DFT results

Crystal & Symmetry & Case & Functional & Remark & Result & experiment \\
\hline
tetragonal BiGaHf₂Ni₂(100) slab & #122 & d_slab = 8.5 Å & PBEsol & - & work function φ 4.0 eV & - \\
rhombohedral Ag₂Al₂Cu(101̄1) slab & #166 & d_slab = 7.4 Å & HSE06 & - & calculated VBM–CBM gap 0.0 eV & - \\
monoclinic Cl₃INb & #12 & substitutional selenium impurity at the chlorine site (Se(Cl)) (2-fold site), site fraction 1/18 & WC & doubtful: it includes the strain energy of another functional's geometry & ΔE_sub 1.6 eV & - \\
monoclinic Ga₂MnO₄(110) slab & #12 & d_slab = 11.5 Å & LDA & not the ground state & maximum spin magnetic moment on a single atom 4.740 μ_B & - \\
In6GaBi & P4/mmm & neutral Ga interstitial, 32-atom cell & MS0 & - & average DOS within approximately ±0.4 eV of the Fermi level 0.434 states/eV per atom & - \\
trigonal HfSe₆Ti₂ & #162 & - & GAM & - & calculated VBM–CBM gap 0.0 eV & - \\
Ti3GeN2 & P63/mmc & S substituting for N, 1 in 16 & PET-OMAD-S (machine-learned potential) & - & ΔE_sub 2.7 eV & - \\
tetragonal MoNTa & #129 & - & PET-MAD-S 1.6 (machine-learned potential) & - & V/N 12 A^3/atom & volume = 12.34 Å³/atom (diffraction) \\